crystal; space group; case; theory; remark; result; measured
In3Ge2Te6; R-3m; nonmagnetic calculation; r2SCAN+rVV10; -; E_f -0.26 eV atom⁻¹; -
Cu6Sn5; C2/c; (112) surface, slab: large; DFT-r2SCAN; -; "ΔE_H* (r2SCAN) -0.10 eV; ΔE_ads(CO) at the r²SCAN level -0.94 eV; r2SCAN adsorption energy of H relative to that of CO 0.84 eV"; -
intermetallic CdAl; P63/mmc; -; r2SCAN+rVV10; -; "crystal density 6.13 g/cm³; energy of cohesion 2.47 eV atom⁻¹; D(EF) 0.298 per eV per atom"; -
LiSrLa3ZnSb2O12; R3; -; DFT-HSE06; -; "calculated Eg^dir 5.21 eV; calculated Eg (with SOC) 5.10 eV"; -
potassium silver vanadium selenide K2AgVSe4; Fddd; -; r2SCAN+rVV10; -; mean atomic volume 28.0 Å³ per atom; volume 28.67 Å³/atom (diffraction)
NbO2; I41/amd; (102) surface; DFT-r2SCAN; -; surface formation energy 1.10 J/m2; -
scandium hafnium tungsten carbide Sc6Hf2WC8; P-31m; compare: mixture; RPBE against the same mixture relaxed again; -; E_RPBE(compound) − E_RPBE(competing-phase mixture) 47 meV atom⁻¹; -
InBi; F-43m; -; r2SCAN+rVV10; -; mean atomic volume 37.8 Å³ per atom; InBi (P4/nmm): volume 29.88 Å³/atom (diffraction)
dysprosium iron silicide DyFeSi; P4/nmm; -; DFT-r2SCAN; 4f moments left out; "largest site-resolved magnetic moment 2.34 μ_B; magnetisation μ0M 0.00 T; magnitude of the spin polarisation P at the Fermi energy 0.00 %; ferromagnetic stabilization energy relative to the lowest competing magnetic order -18 meV per magnetic atom"; saturation moment per atom 1.73 μB (PbFCl type)
LaMn2SiN; Cmcm; -; DFT-r2SCAN; -; "crystal density 6.02 g/cm³; energy above the convex hull of competing phases -45 meV atom⁻¹; energy of cohesion 4.85 eV atom⁻¹"; -
CsRh28Te4; P4/mmm; -; r2SCAN+rVV10; -; "G-modulus 53 GPa; elastic modulus (E) 128 GPa"; -
Cd3Sb2Br6; R-3m; -; DFT-HSE06; -; calculated band gap Eg 0.88 eV; -